When WMoSe4 in R3m is calculated with GFN1-xTB (tight binding) (remark: doubtful: it relaxed to a cell whose proportions differ from the given one's by over 8%), the theoretical width of the largest electronic gap close to E<sub>F</sub> is 1.055 eV and the theoretical highest occupied to lowest unoccupied eigenvalue gap is 1.055 eV. As measured, Mo0.5W0.5Se2 (monolayer, P63/mmc) has an optical gap of 1.57 eV (monolayer, 300 K, photoluminescence).